Calculated properties

[DFT-r2SCAN] Heusler TiFe₂Ga, +1.5% equibiaxial strain in (001), other strain components zero (remark: doubtful: the cells may differ in a second way, such as a distortion that only some of them made, so their differences needn't come from the stated change): density of states within about 0.2 eV of the Fermi level = 1.054 states/eV per atom
[BEEF-vdW] Ir4CuPt3 [Fmm2]: density of states within about 0.2 eV of the Fermi level = 1.362 states/eV per atom
[DFT-PBEsol] MoRu₂Ni [No. 123], cell parameters taken from NbRu₂Ni: density of states within about 0.2 eV of the Fermi level = 0.738 states/eV per atom, mean Fermi velocity = 4.178 10⁵ m/s, largest spin moment on one atom = 0.000 μB
[LDA (VWN)] AuCu3-type UPb3 [Pm-3m] (remark: not the ground state): density of states within about 0.2 eV of the Fermi level = 2.635 states/eV per atom, mean Fermi velocity = 1.494 10⁵ m/s, spin polarisation near the Fermi level = 67.61 %, largest spin moment on one atom = 2.207 μB; vs observed: ordered moment 1.7 μB (for U, roughly)
[rMS-RPBEl] FeCo₂PtN [No. 123]: density of states within about 0.2 eV of the Fermi level = 0.510 states/eV per atom, spin polarisation near the Fermi level = -57.57 %, largest spin moment on one atom = 2.810 μB
[v2-sregTM] Ti₅TaSb₂ [No. 115], -1% [001] uniaxial strain (remark: doubtful: the average over energy may be far from the value at the Fermi level itself, and can even change the other way): density of states within about 0.2 eV of the Fermi level = 1.545 states/eV per atom
[DFT-r2SCAN] B2 CoFe [No. 221], under uniaxial strain of +1.6% in the [001] direction, other dimensions fixed: density of states within about 0.2 eV of the Fermi level = 0.327 states/eV per atom, mean Fermi velocity = 6.840 10⁵ m/s, spin polarisation near the Fermi level = -21.09 %, largest spin moment on one atom = 3.113 μB, orbital moment of the most magnetic element = 0.046 μB, energy relative to the unstrained cell = 2.637 meV/atom; vs observed: unstrained CoFe (Pm-3m): ordered moment 2.9 μB (for Fe)
[DFT (LDA)] ScPt2Ga [Cmcm]: density of states within about 0.2 eV of the Fermi level = 0.452 states/eV per atom
[DFT-PBEsol] NbCo₃Si₂ [No. 123], cell parameters taken from NbCo₃Al₂: density of states within about 0.2 eV of the Fermi level = 0.653 states/eV per atom, spin polarisation near the Fermi level = 8.72 %, largest spin moment on one atom = 0.410 μB
[vdW-DF-cx] TaIr [Pm-3m]: density of states within about 0.2 eV of the Fermi level = 1.334 states/eV per atom, mean Fermi velocity = 4.808 10⁵ m/s
[DFT (LDA)] TiMnSe₄ [No. 12]: density of states within about 0.2 eV of the Fermi level = 0.480 states/eV per atom, spin polarisation near the Fermi level = -16.24 %, largest spin moment on one atom = 2.705 μB
[DFT-PBEsol] Sr₂Pd₃ZnGe₄ [No. 115], -0.5% [001] uniaxial strain: density of states within about 0.2 eV of the Fermi level = 0.441 states/eV per atom, energy relative to the unstrained cell = 0.038 meV/atom, uniaxial stress, positive in tension = -0.340 GPa
[v2-sregTM] Y2PdPb [P21/m]: density of states within about 0.2 eV of the Fermi level = 0.382 states/eV per atom
[DFT-HSE06] Hf₂AlC MAX phase [No. 194]: density of states within about 0.2 eV of the Fermi level = 0.234 states/eV per atom, shear modulus (Hill average) = 117.6 GPa, Young's modulus (Hill average) = 277.4 GPa, elastic constant C11 = 317.0 GPa, elastic constant C12 = 63.14 GPa, elastic constant C13 = 65.80 GPa
[DFT (LDA)] Sc3FeN [Pm-3m]: density of states within about 0.2 eV of the Fermi level = 1.211 states/eV per atom, spin polarisation near the Fermi level = -25.95 %, largest spin moment on one atom = 2.282 μB
[DFT-r2SCAN] CuAg₆Sb₂ [No. 189] (remark: doubtful: the k-mesh, or the interpolation on it, may be too coarse): density of states within about 0.2 eV of the Fermi level = 0.309 states/eV per atom